DFT results

[r2SCAN+U] Sr3VRuO7 in I4/mmm, randomly mixed alloy: V/N = 12.8 Å³/atom
[DFT (r2SCAN)] La2Sn0.7Zr1.3O7 in Fd-3m, random alloy: V/N = 14.3 Å³/atom
[DFT (r2SCAN)] Ti3GeC2 MAX phase: V/N = 12.3 Å³/atom
[DFT (r2SCAN)] LaY0.25Pd0.75O3 in Pnma, randomly mixed alloy: V/N = 13.6 Å³/atom
[DFT (r2SCAN)] grossite (calcium dialuminate): V/N = 12.4 Å³/atom; vs measured: volume 12.32 Å³/atom (diffraction)
[DFT (r2SCAN)] strontium tellurite in P2_1/c: V/N = 17.2 Å³/atom; vs measured: SrTeO3 (C2): volume 17.89 Å³/atom (295 K, diffraction)
[r2SCAN+rVV10] magnesium indium telluride in R-3m: V/N = 34.2 Å³/atom
[DFT (r2SCAN)] CaPd3V4O12 in Im-3: V/N = 10.1 Å³/atom; vs measured: volume 10.14 Å³/atom (300 K, diffraction)
[r2SCAN+rVV10] In(TeO3)Cl in P2_1/c: V/N = 16.4 Å³/atom; vs measured: volume 16.45 Å³/atom (293 K, diffraction)
[r2SCAN+rVV10] Na2SnBr6 in P-31m: V/N = 30.9 Å³/atom
[DFT (r2SCAN)] Nb2F5 in Im-3m: V/N = 13.1 Å³/atom; vs measured: volume 13.08 Å³/atom (diffraction)
[DFT (r2SCAN)] La0.5Bi1.5Sn2O7 in Fd-3m, randomly mixed alloy (remark: The cell didn't keep the structure that is given, since the atoms of one kind of site moved 0.29 Å together, so its values are those of a distorted form): V/N = 14.0 Å³/atom
[r2SCAN+rVV10] Pb0.633Zn0.367Te in Fm-3m, random alloy (remark: The cell didn't keep the structure that is given, since its atoms moved up to 1.5 Å from their sites, so its values are those of a distorted form): V/N = 32.6 Å³/atom
[r2SCAN+rVV10] ordered AgInSe1.5S0.5 in C2: V/N = 26.4 Å³/atom
[r2SCAN+rVV10] Mo0.25W0.75Se2 in P6_3/mmc, randomly mixed alloy: V/N = 20.7 Å³/atom
[DFT (r2SCAN)] Y0.5Ba0.5Si in Cmcm, randomly mixed alloy: V/N = 26.3 Å³/atom
[r2SCAN+rVV10] Ag3PuBr8 in R-3m: V/N = 28.8 Å³/atom
[r2SCAN+rVV10] Na2HfI6 in R-3: V/N = 37.4 Å³/atom
[DFT (r2SCAN)] Co0.75Mn0.25Si in P2_13, randomly mixed alloy: V/N = 10.8 Å³/atom
[DFT (r2SCAN)] GdTa0.5Nb0.5O4 in C2/c, randomly mixed alloy: V/N = 12.7 Å³/atom
[DFT (r2SCAN)] Mn0.233Zn0.767Ni in Pm-3m, randomly mixed alloy (remark: The cell didn't keep the structure that is given, since it was strained by 9%, so its values are those of a distorted form): V/N = 11.7 Å³/atom
[r2SCAN+rVV10] Hg(PF6)Br in P1: V/N = 15.3 Å³/atom
[r2SCAN+rVV10] rock-salt lead telluride: V/N = 34.2 Å³/atom; vs measured: volume 33.61 Å³/atom (298 K, diffraction)
[DFT (r2SCAN)] TiP-type zirconium monophosphide: V/N = 18.7 Å³/atom; vs measured: ZrP (Fm-3m): volume 18.30 Å³/atom (diffraction)